First-principles data

According to evGW0 from PBE, Cs2AgAlC6 (Imm2) has a minimum vertical QP gap in eigenvalue-only self-consistent GW with fixed W (evGW0) of 5.68 eV. As measured, GaP (wurtzite, P63mc) has a band gap of 2.13 eV (nanostructure, 4 K). At the evGW0 from r2SCAN level, wurtzite gallium phosphide (P63mc, No. 186) shows a minimum vertical QP gap in eigenvalue-only self-consistent GW with fixed W (evGW0) of 2.42 eV.